formula	symmetry	case	functional	remark	result	expt.
ordered CdSe<sub>0.2</sub>Te<sub>0.8</sub>	R3m, #160	-1% biaxial strain in the (0001) plane	r²SCAN	-	elastic strain energy 1.555 meV atom⁻¹; average in-plane normal stress (+ tensile, − compressive) -0.745 GPa	-
S2 Sc2 Te1	Immm, #71	-	HSE06	-	length of lattice vector a 3.907 Å; lattice constant b 5.091 Å; c-axis length 12.63 Å; ρ<sub>calc</sub> 3.722 g/cm^3; average nearest-neighbor distance ⟨d<sub>NN</sub>⟩ 2.636 Å	-
half-Heusler HfPdSn	-	at 0.5 GPa	HSE06	-	calculated band gap 0.6 eV	-
Al5P2As3	C2	-	PBEsol	-	harmonic mean of the directional hole effective masses 0.281 m_e; Voigt–Reuss–Hill shear modulus 41.93 GPa; Young's modulus E in the Hill approximation 106.7 GPa; ν (Hill average) 0.272; theoretical Vickers hardness (H<sub>v</sub>, empirical model) 6.331 GPa	-
As3 Ca4 Cu4 Sb1	I4mm, #107	at 5 GPa	r2SCAN+D4	-	mean density of states in a window of roughly ±0.4 eV centred on E<sub>F</sub> 0.093 states/eV per atom	-
Ti4GaSi	I422	-	HSE06	-	E<sub>form</sub> -0.5 eV per atom	-
Pd2 Ti3 W1	Cmmm, #65	at 4.5 GPa	r²SCAN	-	maximum first-shell bond length around palladium 3.193 Å; volume strain ε<sub>V</sub> -2.384 %	-
P1 Pd1 Y1	P6<sub>3</sub>/mmc, #194	-	r²SCAN	-	second-order elastic constant C<sub>44</sub> 44.48 GPa; ν (Hill average) 0.319; longitudinal wave speed c<sub>L</sub> in a polycrystal 5.344 km s⁻¹; aggregate shear-wave velocity V<sub>S</sub> 2.756 km s⁻¹; Θ<sub>D</sub> (elastic) 345.6 K	-
As1 Si1 W6	Pm-3, #200	-	r²SCAN	-	ρ<sub>calc</sub> 16.59 g/cm^3; average nearest-neighbor distance ⟨d<sub>NN</sub>⟩ 2.530 Å; length of lattice vector a 4.942 Å; average of the 14 shortest interatomic distances from the W site 2.872 Å	-
N2 Ti3	R3m, #160	-	PBEsol	-	mean density of states in a window of roughly ±0.2 eV centred on E<sub>F</sub> 0.721 states/eV per atom; intraband plasma frequency ω<sub>p</sub> (isotropic average) 2.743 eV; Drude ħω_p (ab-plane component) 2.650 eV; Drude plasma frequency for light polarized along c 2.921 eV; directionally averaged resistivity–mean free path product 14.74 10⁻¹⁶ Ω m²; ρ<sub>0λ</sub> within the basal plane 15.65 10⁻¹⁶ Ω m²	-
Br1 F1 Rb1	I4/mmm, #139	-	LDA	-	volume per atom 24 A^3/atom	-
Cd2 Se2 Te3 Zn3	R3m, #160	-	PET-MAD-S 1.6 (machine-learned potential)	-	volume per atom 29 A^3/atom	-
Mo3In	P4/mmm	-	PBEsol	-	min. optical phonon freq. at Γ (imag. as negative) 121.5 cm-1	-
Ga2 In2 S1 Te3	P3m1, #156	-	rVV10	-	length of lattice vector a 4.173 Å; c-axis length 16.93 Å; ρ<sub>calc</sub> 5.100 g/cm^3; average nearest-neighbor distance ⟨d<sub>NN</sub>⟩ 2.669 Å	-
bcc Mo	-	-	r²SCAN	-	volume per atom 16 A^3/atom	volume = 15.58 Å³/atom (diffraction)
Pb3 Se4	Pbam, #55	-	PBEsol	doubtful: it relaxed to a cell whose proportions differ from the given one's by over 8%; without LO-TO splitting	highest-frequency Γ mode without LO–TO splitting 153 cm-1	-